L12 AuAg3 [Pm-3m], (111) surface, 7.2 Å film by DFT-PBE => work function 4.69 eV
ZrPtSi₂ (010) surface [Pmc2₁, orthorhombic], thickness t = 20.8 Å by DFT (r2SCAN) => density of states within about 0.2 eV of the Fermi level 0.552 states/eV per atom
SiSSe [P3m1, trigonal], two-dimensional (2D) nanosheet, thickness of 3 layers by PBE+D3(BJ) => cleavage energy 0.40 J/m2
RbSrCO3F [P-6m2], (11-20) surface, 7.9 Å film by DFT (r2SCAN) => calculated smallest direct gap 4.178 eV
ordered In₀.₈Ga₀.₂As₀.₄Sb₀.₆ [R3m, rhombohedral] by DFT-PBEsol => lowest optical phonon at the zone centre (negative if imaginary) 25.93 cm⁻¹
Au3AgIn [P3m1], (11-20) surface, 4.6 Å film by DFT (LDA) (remark: doubtful: it includes the strain energy of another functional's geometry) => surface energy 1.14 J/m2
MoPt2-type VPt₂ (010) surface, thickness t = 9.5 Å by DFT-PBE => mean distance to the nearest neighbour 2.660 Å, distance between the film's outermost nuclei 7.675 Å, shortest distance between two atoms 2.609 Å
fcc Ru (111) surface, thickness t = 19.6 Å by optB88-vdW (remark: doubtful: it includes the strain energy of another functional's geometry) => surface energy 2.68 J/m2
BaSnHf₂O₆ [Pmm2, orthorhombic] by DFT-PBEsol => calculated band gap 3.17 eV
B₅P₃As₂ [Imm2, orthorhombic] by DFT (r2SCAN) => energy of formation -0.33 eV/atom
2H-MoS₂ [P6₃/mmc, hexagonal] by HSEsol => calculated widest gap near the Fermi level 1.308 eV, calculated gap between filled and empty levels 1.308 eV
NiSi (100) surface [Pmmn, orthorhombic], thickness t = 5.9 Å by vdW-DF-C09 => calculated band gap 0.00 eV; vs expt.: bulk NiSi (Pnma): band gap 0 eV (metallic, no gap)
wurtzite ZnO [P63mc] by PW91 => volume 12.3 Å³/atom; vs expt.: volume 11.80 Å³/atom (diffraction)
HfGeSi₄N₈ [Pm, monoclinic] by DFT-PBEsol => hole mass (harmonic mean over directions) 1.245 m_e
Ag₃Zn [Pm-3m, cubic], neutral zinc-on-silver antisite (Zn_{Ag}), 32-atom cell, Ag-rich growth conditions by revPBE+D3(BJ) (remark: doubtful: it includes the strain energy of another functional's geometry) => defect formation energy 0.10 eV
ordered AlAs₀.₅Sb₀.₅ (11-20) surface [P3m1, trigonal], thickness t = 8.4 Å by DFT (LDA) (remark: doubtful: it includes the strain energy of another functional's geometry) => surface energy 0.65 J/m2